DFT results

* BaSrHf2O6 [P4/mmm, no. 123], -1.6% (110) biaxial strain: PBE0@PBE calculated smallest direct gap 6.390 eV
* Sc2MoN2O2 [P-6m2]: GGA-PBEsol calculated band gap 0.0 eV
* Pb2InNbO6 (lead indium niobate) [P4/mmm, no. 123], lattice parameters set to Pb2InVO6 values: LDA mean distance to the nearest neighbour 2.087 Å, mean distance from the Nb site to its 6 nearest neighbours 1.949 Å
* PdAuAg2 [Pmm2, no. 25]: PET-MAD-S 1.6 (machine-learned potential) bulk modulus 116 GPa
* BaTiO3 (barium titanate) [Amm2, no. 38], +2.4% (001) biaxial strain: GGA-PBEsol volume 13 Å³/atom; vs lab value: unstrained BaTiO3 (Amm2): volume = 12.87 Å³/atom (diffraction)
* V4BiO10 [C2/m, no. 12]: PBE+U largest spin moment on one atom 1.060 μB
* Ag3Bi [P-6m2]: LDA energy of formation 0.2 eV/atom
* Pt2PdNiGe4 [Pm, no. 6], at 4.5 GPa: GGA-PBE density of states within about 0.2 eV of the Fermi level 0.296 states/eV per atom
* AlBP2 [P-6m2]: vdW-DF-cx (remark: doubtful: the gap is so narrow that the bands may be crossed or inverted) calculated smallest direct gap 0.056 eV
* PtCuAl4 [P4/mmm, no. 123], at 2.5 GPa: WC density of states within about 0.2 eV of the Fermi level 0.354 states/eV per atom
* SnSi3Ge4 [Amm2, no. 38], -1% (001) biaxial strain: GGA-PBE longest distance from Ge to its first shell of neighbours 2.601 Å, strain normal to the (001) plane 0.708 %
* cubic rubidium hexabromostannate: PET-OMat-S+D3(BJ) (machine-learned potential) bulk modulus 15 GPa; vs lab value: bulk modulus = 13.3 GPa (Brillouin scattering / ultrasonics)
* MgSnO2 [P4/nmm, no. 129]: MACE-MPA-0 (machine-learned potential) (remark: doubtful: it includes the strain energy of another functional's geometry) energy of formation -1.9 eV/atom
* Be15Ti6Co8 [Fm-3m, no. 225]: GGA-PBE volume 10 Å³/atom
* Mo3Ru3P2 [Pm, no. 6], at 4 GPa: GGA-PBEsol longest distance from Ru to its first shell of neighbours 2.941 Å, change in volume -1.587 %
* Ga3AlSb4 [P3m1, no. 156]: GGA-PBE volume 30 Å³/atom
* Hf2Si2PI [P4mm, no. 99], uniaxially strained by +2% along [001], zero transverse strain: GGA-PBEsol mean distance to the nearest neighbour 2.663 Å, shortest distance from P to its first shell of neighbours 2.648 Å, longest distance from P to its first shell of neighbours 2.648 Å
* ilmenite-type lithium niobate [R-3, no. 148], at 8 GPa: GGA-PBEsol volume 10 Å³/atom; vs lab value: LiNbO3 (R-3) at ambient pressure: volume = 11.26 Å³/atom (diffraction)
* W2S3Te [P3m1, no. 156]: LDA calculated band gap 0.5 eV
* AlSc3O6 [R3, no. 146]: MACE-MPA-0 (machine-learned potential) (remark: without LO-TO splitting) top optical phonon 642 cm-1
* Si5Ge3 [P-43m, no. 215], at 2 GPa: HSE calculated band gap 1.0 eV
* Sc3InGaN5 [R3m]: revTPSS hole mass (harmonic mean over directions) 0.605 m_e
* EuPdSi [P213]: PBE+U lattice constant a 6.513 Å
* ScInN2 [Pna21]: GGA-PBE (remark: doubtful) hole mass (harmonic mean over directions) 3.228 m_e
* LiInO2 (lithium indium oxide) [P4/nmm, no. 129], -0.75% (001) biaxial strain: HSE06@PBE calculated smallest direct gap 2.641 eV
* Hf3ZrO8 [P-42m], -3% uniaxial strain along [001]: GLLB-SC mean electron mass 1.06 m_e
* BaLaSn2O6 [R32, no. 155]: GGA-PBE lattice constant a 6.002 Å, lattice constant c 14.56 Å, density 6.685 g/cm³, mean distance to the nearest neighbour 2.237 Å, shortest distance from Ba to its first shell of neighbours 2.672 Å, longest distance from Ba to its first shell of neighbours 2.672 Å
* NiCo2S4 [Fd-3m], +0.8% uniaxial strain along [110]: GGA-PBEsol volume 14 Å³/atom
* Hf3CN2 [C2/m, no. 12]: r²SCAN density of states within about 0.4 eV of the Fermi level 0.246 states/eV per atom, energy relative to the C2/m order with 50% unlike pairs 8.811 meV/atom
* fcc palladium: GGA-PBEsol volume 14 Å³/atom; vs lab value: volume = 14.75 Å³/atom (diffraction)
* NaLaHfSnO6 [I-4], -0.8% uniaxial strain along [110]: GGA-PBEsol mean electron mass 0.61 m_e
* Ti2CO2 [I-4m2, no. 119], uniaxially strained by +2% along [100]: GGA-PBEsol lowest optical phonon at the zone centre (negative if imaginary) 159.8 cm⁻¹